Simulation summary

r²SCAN+U predicts that tetragonal ordered Cs0.5Rb0.5NiF3 (No. 123) has a net moment of 0.00 μB/atom. DFT-r2SCAN gives Ba2B3O4F5 (P21) a volume of 11.7 Å³/atom. DFT-HSE06 gives NaLiAs2S4 (P1) a computed band gap of 2.13 eV. r²SCAN+D4 predicts that trigonal HfP2O6F2 (No. 164) has an energy of formation of -3.00 eV/atom. DFT-HSE06 gives orthorhombic CsCr2F6 (cesium chromium fluoride) (No. 74) a computed least direct gap of 1.85 eV and a density of 3.95 g/cm³. DFT-HSE06 predicts that trigonal Cs2TlF3 (cesium thallium fluoride) (No. 164) has a net moment of 0.00 μB/atom. r²SCAN+rVV10 gives Pb4SnTe5 (R-3m) a shear modulus of 28 GPa and a Young's modulus of 70 GPa. DFT-HSE06 predicts that rhombohedral ordered Mg0.8Cd0.2Te (No. 160) has a computed band gap of 2.55 eV. DFT-HSE06 predicts that orthorhombic Sr2H3(NH2) (No. 44) has a computed band gap of 4.35 eV. DFT-r2SCAN gives tetragonal HfNb2Ge2 (hafnium niobium germanide) (No. 127) an energy of formation of -0.62 eV/atom. DFT-r2SCAN predicts that tetragonal Pt2ZrS4 (platinum zirconium sulfide) (No. 88) has a volume of 18.1 Å³/atom. DFT-PBE gives rhombohedral Dy2PtAl6Si4 (dysprosium platinum aluminum silicide) (No. 166) a density of 5.19 g/cm³, an energy above competing phases of -1 meV/atom and a states at Fermi level of 0.24 per eV per atom. DFT-PBE predicts that B-Nb2O5 (C2/c) has an energy of formation of -2.65 eV/atom. Experimentally, Nb2O5 (phase not stated) has a formation enthalpy of -463.2 kcal/mol (298 K). DFT-PBE gives trigonal RbBaNbO4 (rubidium barium niobium oxide) (No. 164) a density of 4.42 g/cm³, an energy above competing phases of -37 meV/atom and a cohesive energy of 5.78 eV/atom. r²SCAN+U gives NaMnCrF6 (P42nm) a volume of 12.6 Å³/atom. As measured, NaMnCrF6 (P321) has a volume of 12.98 Å³/atom (diffraction). DFT-r2SCAN gives tetragonal Si5P4 (No. 82) a bulk modulus of 67 GPa. r²SCANh gives SrLu2Al2O7 (I4/mmm) a computed least direct gap of 6.24 eV, a density of 7.76 g/cm³ and an energy above competing phases of 34 meV/atom. DFT-PBE predicts that tetragonal ThIr2As2 (thorium iridium arsenide) (No. 129) has a net moment of 0.00 μB/atom. r²SCAN+U gives orthorhombic cobalt zirconium hexafluoride (No. 47) a largest atomic moment of 2.66 μB, a magnetisation of 0.00 T and a lead of parallel spins over the best other order of -15 meV per magnetic atom. r²SCAN+U+rVV10 predicts that tetragonal CoVO4 (cobalt vanadium oxide) (No. 109) has a density of 5.26 g/cm³ and an energy above competing phases of 59 meV/atom. DFT-r2SCAN predicts that orthorhombic Fe4NiZnB4 (iron nickel zinc boride) (No. 25) has a shear modulus of 128 GPa and a Young's modulus of 319 GPa. DFT-r2SCAN predicts that monoclinic Co2Mn2O5(OH)3 (No. 6) has a density of 5.15 g/cm³, an energy above competing phases of 38 meV/atom and a cohesive energy of 4.53 eV/atom. G0W0 with the Bethe-Salpeter equation (from r²SCAN) gives Rb2Ac2SeS3 (R3m) (remark: estimated for the indirect exciton, with the direct one at 3.97 eV) a computed optical gap by G0W0 and the Bethe-Salpeter equation of 3.75 eV. r²SCANh predicts that CdS2O7 (C2) has a volume of 13.9 Å³/atom.